Calculated properties

We ran SOGGA on the neutral Zr vacancy (6-fold site) in Zr3Hf2N4 (space group P-3m1) (36-atom cell) and found that its density of states N(E) averaged over approximately EF ± 0.4 eV is 0.380 states/eV per atom.
When a neutral Te-on-Sb antisite in SbTe5 (space group P2/m) (48-atom cell) is calculated with MS0, the density of states N(E) averaged over approximately EF ± 0.4 eV is 0.379 states/eV per atom.
When Pt5Al (space group P-62m) is calculated with DFT-r2SCAN, the density of states N(E) averaged over approximately EF ± 0.4 eV is 0.909 states/eV per atom.
When a Ga-on-Si substitution (site 2 of 5) in Si4C (space group Imm2) (1 in 40) is calculated with DFT-HSE06, the density of states N(E) averaged over approximately EF ± 0.4 eV is 0.063 states/eV per atom.
When a neutral Sr-on-In antisite (site 1 of 5) in In6IrSr (space group Pmma) (32-atom cell) is calculated with DFT-PBEsol, the density of states N(E) averaged over approximately EF ± 0.4 eV is 0.345 states/eV per atom.
We ran SOGGA11 on a neutral Nb-on-Mo antisite (site 1 of 3) in Al4Mo11Nb (space group I-42m) (32-atom cell) and found that its density of states N(E) averaged over approximately EF ± 0.4 eV is 0.439 states/eV per atom.
When AlYLa14 (space group P4/mmm) is calculated with DFT-HSE06, the density of states N(E) averaged over approximately EF ± 0.4 eV is 1.202 states/eV per atom.
When Al2CuY (space group C2/m) is calculated with DFT-r2SCAN, the density of states N(E) averaged over approximately EF ± 0.4 eV is 0.487 states/eV per atom.
When Zn substituting for Fe in MnFeSi2 (space group P4/mmm) (1 in 8) is calculated with DFT-HSE06, the density of states N(E) averaged over approximately EF ± 0.4 eV is 0.218 states/eV per atom.
When a neutral Rh vacancy in PuRh2 (space group Fd-3m) (24-atom cell) is calculated with DFT-r2SCAN, the density of states N(E) averaged over approximately EF ± 0.4 eV is 1.640 states/eV per atom, the spin polarisation of the electronic states near the Fermi level is 72.55 %, the total spin moment per cell is 38.86 μ_B and the highest spin moment of any atom is 5.195 μ_B.
We ran r2SCAN+rVV10+SOC on Ta2Se (space group P4/nmm) and found that its density of states N(E) averaged over approximately EF ± 0.4 eV is 0.531 states/eV per atom.
When Mg24B47C (space group R32) is calculated with DFT-r2SCAN, the density of states N(E) averaged over approximately EF ± 0.4 eV is 0.206 states/eV per atom.
When Al4NiPt3Sr2 (space group C222) is calculated with r2SCAN+SOC, the density of states N(E) averaged over approximately EF ± 0.4 eV is 0.494 states/eV per atom.
When Ni2BaSi (space group P63/mmc) is calculated with DFT-HSE06, the density of states N(E) averaged over approximately EF ± 0.4 eV is 0.504 states/eV per atom.
We ran DFT-PBEsol on a Pd-on-Cu substitution (site 2 of 4) in ordered Sr0.25Ca0.75Cu (space group P3m1) (1 in 16) and found that its density of states N(E) averaged over approximately EF ± 0.4 eV is 0.611 states/eV per atom.
We ran optB88-vdW on Sn2Au4Sb (space group P21/m) and found that its density of states N(E) averaged over approximately EF ± 0.4 eV is 0.421 states/eV per atom.
When D019 Fe3Ge is calculated with r2SCAN-L, the density of states N(E) averaged over approximately EF ± 0.4 eV is 0.630 states/eV per atom, the spin polarisation of the electronic states near the Fermi level is -18.23 % and the highest spin moment of any atom is 2.345 μ_B. In experiments on it, the ordered moment is 2 μB (hexagonal kagome, Mn3Sn type, for Fe).
When the neutral Ti vacancy (site 1 of 6) in Cr2Ti6C3N5 (space group P1) (32-atom cell) is calculated with DFT (LDA), the density of states N(E) averaged over approximately EF ± 0.4 eV is 0.427 states/eV per atom, the spin polarisation of the electronic states near the Fermi level is 23.39 %, the total spin moment per cell is 7.076 μ_B and the highest spin moment of any atom is 1.954 μ_B.
When a neutral Au-on-Y antisite in Bi2AuY (space group P4/mmm) (32-atom cell) is calculated with r2SCAN+SOC, the density of states N(E) averaged over approximately EF ± 0.4 eV is 0.451 states/eV per atom.
When a Bi-on-Pb substitution in TiRu2PbO6 (space group R3) (1 in 4) is calculated with r2SCAN+rVV10, the density of states N(E) averaged over approximately EF ± 0.4 eV is 0.388 states/eV per atom, the spin polarisation of the electronic states near the Fermi level is -71.37 %, the total spin moment per cell is 7 μ_B and the highest spin moment of any atom is 0.726 μ_B.
We ran DFT-r2SCAN on the neutral Ga vacancy in Ga3AuPd2Mg3 (space group P-62m) (27-atom cell) and found that its density of states N(E) averaged over approximately EF ± 0.4 eV is 0.325 states/eV per atom.
We ran HISS on Ga substituting for Zn in Sr2ZnIn2 (space group C2/m) (1 in 6) and found that its density of states N(E) averaged over approximately EF ± 0.4 eV is 0.506 states/eV per atom.
When Au2Sr4O (space group I4/mmm) is calculated with DFT-r2SCAN, the density of states N(E) averaged over approximately EF ± 0.4 eV is 0.485 states/eV per atom.
When a neutral Ir-on-Cr antisite in Ir2FeCr (space group Pmm2) (32-atom cell) is calculated with DFT-PBEsol (remark: doubtful: the cells may be in different spin or electronic states, so their differences needn't come from the stated change), the density of states N(E) averaged over approximately EF ± 0.4 eV is 0.896 states/eV per atom.
We ran DFT-HSE06 on Al3Cu2Ni2 (space group I4mm) and found that its density of states N(E) averaged over approximately EF ± 0.4 eV is 0.250 states/eV per atom.
When an As-on-Ge substitution (4-fold site) in CuZrGe2 (space group P4/nmm) (1 in 16) is calculated with DFT-HSE06, the density of states N(E) averaged over approximately EF ± 0.4 eV is 0.268 states/eV per atom.
When a Ba-on-Sr substitution in Pd2PtSrAs (space group C2/m) (1 in 6) is calculated with DFT-r2SCAN, the density of states N(E) averaged over approximately EF ± 0.4 eV is 0.442 states/eV per atom.
We ran GAM on ZnPdRh2Sc4 (space group R-3m) and found that its density of states N(E) averaged over approximately EF ± 0.4 eV is 0.688 states/eV per atom.
When a Ti-on-Ta substitution in Al3Mn4Ta (space group P4/mmm) (1 in 4) is calculated with DFT-r2SCAN (remark: doubtful: the cells may be in different spin or electronic states, so their differences needn't come from the stated change), the density of states N(E) averaged over approximately EF ± 0.4 eV is 0.633 states/eV per atom, the spin polarisation of the electronic states near the Fermi level is -20.84 %, the total spin moment per cell is 38.73 μ_B and the highest spin moment of any atom is 3.224 μ_B.
We ran SCAN+rVV10 on a neutral B interstitial in Sc4BiTe2Se (space group P2/m) (32-atom cell) and found that its density of states N(E) averaged over approximately EF ± 0.4 eV is 0.550 states/eV per atom.
We ran DFT-r2SCAN on BiSn3Te4 (space group R-3m) and found that its density of states N(E) averaged over approximately EF ± 0.4 eV is 0.477 states/eV per atom.
We ran HISS on a neutral Rh-on-Sc antisite (next to 4 Al, 4 Rh and 6 Sc) in AlRh2Sc3 (space group P4/mmm) (24-atom cell) and found that its density of states N(E) averaged over approximately EF ± 0.4 eV is 0.331 states/eV per atom.